Simulation summary

* NbWS3Se (space group #1): r2SCAN+D3(BJ)-ATM D(E) averaged from about 0.4 eV below to about 0.4 eV above E_F 0.422 states/eV per atom
* TiGaSb (space group #43): DFT-PBE D(E) averaged from about 0.2 eV below to about 0.2 eV above E_F 0.386 states/eV per atom
* Mg2CdZnO4 (space group P4mm), Sb substituting for Zn, 1 in 4: DFT-PBE lattice constant a 3.109 Å, c-axis length 9.805 Å, mean dopant–neighbour distance over the 5 closest atoms 2.235 Å, relative variation of the volume per atom 7.354 %
* HfZr2Se6 (space group #148), 2D form, 2 layers: r2SCAN+D3(BJ) harmonic average of the effective mass of holes over crystal directions 0.203 m0
* Si5C2Ge3 (space group #8), Sb(Ge) (site 2 of 3), 1 in 9: DFT-r2SCAN D(E) averaged from about 0.4 eV below to about 0.4 eV above E_F 0.112 states/eV per atom
* Cu2WS4 (space group P-42m), sheet, 4 layers: vdW-DF-cx calculated band-gap energy 1.4 eV [measured: bulk Cu2WS4 (I-42m): band gap = 2.1 eV (powder, diffuse reflectance)]
* MgZnO2(10-10) slab (space group #166), 4.4 Å film: DFT-PBE ionisation energy 4.2 eV
* β-ZrSi (space group Cmcm), neutral Zr-on-Si antisite, 28-atom cell, Zr-rich: DFT-PBE formation energy 2.1 eV
* NaTh3 (space group #221), Th(i)^{0}, 32-atom cell: r2SCAN+SOC D(E) averaged from about 0.4 eV below to about 0.4 eV above E_F 1.287 states/eV per atom
* Al5PAs3Sb (space group #160), Sn(As) (site 1 of 3), 1 in 12: DFT (LDA) (remark: doubtful) net spin magnetisation per cell 0.096 μB, highest spin moment of any atom 0.030 μB
* Sn3GeO8 (space group #71), O(i)^{0}, 24-atom cell, from the pure elements: DFT-PBEsol formation energy 2.2 eV
* AlInGa2S6 (space group #146): DFT-PBE harmonic average of the effective mass of holes over crystal directions 0.652 m0, formation energy referenced to the R3c phases of InGaS3 and AlGaS3 1.504 meV/atom
* KBBF (KBe2BO3F2), V(Be)^{0}, 36-atom cell: DFT-PBE average nearest-neighbor outward relaxation at the defect site 0.161 Å, maximum atomic displacement in the host lattice 0.400 Å
* WC-type niobium nitride(11-20) slab (space group #187), 10.2 Å film: DFT (LDA) work function 4.3 eV [measured: NbN (phase not stated): work function = 3.92 eV]
* NiFe(010) slab (space group #65), 5.4 Å film: MEAM (force field) surface formation energy 2.1 J/m²
* InAl2As3 (space group #156), H(i)^{0}, 54-atom cell, from the pure elements: PET-OMat-S (machine-learned potential) formation energy 1.1 eV